compound; symmetry; case; method; remark; calculated minimum vertical band gap [eV]; lab value
ordered TiSi0.5Ge0.5O4; Immm; (001)-plane biaxial strain: +1%; DFT (LDA); -; 1.056; -
silica; P3121; at 9 gigapascals; TPSS; -; 6.800; SiO2 (P42/mnm) at ambient pressure: optical gap = 8.75 eV (single crystal, 290 K, optical absorption threshold)
Al3As2Sb; I-4m2; -; GW (G₀W₀@PBE); -; 1.958; -
GeSi3O8; P2/m; -2% biaxial strain in the (010) plane; HSE03; -; 6.005; -
monoclinic potassium hexachlorostannate; -; -; DFT-PBE; -; 2.900; -
ordered Si0.625Ge0.375; P-43m; -; DFT-HSE06; -; 1.043; -
half-Heusler VRuSb; F-43m; -; GW (G₀W₀@PBE); -; 1.402; -
BaSe2; I4/mmm; -; PBE+D3; -; 0.930; -
GeO2Zn; Cmc21; -; HSE06@PBE; -; 2.960; -
O4STa2; C2/m; at 6 gigapascals; MS2; doubtful: the gap is so narrow that the bands may be crossed or inverted; 0.047; -
AlAs3Ga2; P3m1; -; DFT-PBE; -; 0.525; -
MgCdSn2O6; R3; +1.5% uniaxial strain along [0001]; DFT-r2SCAN; -; 2.511; -
ilmenite-type MgGeO3; R-3; -; PBE+rVV10L; -; 3.749; MgGeO3 (Pbca): optical gap = 5.68 eV (polycrystal, 295 K, diffuse reflectance)
matlockite-type bismuth oxyiodide; -; -; WC; -; 1.770; smallest direct gap = 1.94 eV (298 K, optical absorption)
aluminum monoxycarbide; R3m; -; DFT-HSE06; -; 0.268; -
Al3B5N8; Pmm2; at 1 gigapascals; HSE06@PBE; -; 4.927; -